Calculated properties

1. CsTa3O6(SeO3)2 [P-3m1]: DFT (PBEsol) calculated band-gap energy 2.63 eV
2. BaGa2Si2O8 [C2/c]: PBE0 calculated band-gap energy 6.73 eV
3. Bi12SiO20 [#197], on the r2SCAN structure: HSE06 hybrid DFT calculated band-gap energy 3.63 eV [measured: band gap = 3.25 eV (single crystal, spectroscopic ellipsometry)]
4. MoI2 [#64]: r2SCAN meta-GGA E_f -0.47 eV atom⁻¹ [measured: formation enthalpy = -105 kJ/mol]